Simulation summary

LaRhNiGa2 (space group P4/nmm); DFT-PBEsol (remark: without LO-TO splitting); highest Γ-point phonon frequency 246 1/cm
CaFeNiAs2 (space group #119), (100) surface, film thickness 6.0 Å; HSEsol (remark: not the ground state); computed band gap 0.00 eV
rock-salt InSb (space group Fm-3m); DFT-PBEsol; average volume per atom 27.5 Å^3/atom [expt.: InSb (F-43m): volume 33.85 Å³/atom (diffraction)]
HfZrV4 (space group #216), point defect Na_Hf, 1/4 substitution; vdW-DF3-opt2; density of states N(E) averaged over approximately E_F ± 0.4 eV 1.506 states/eV per atom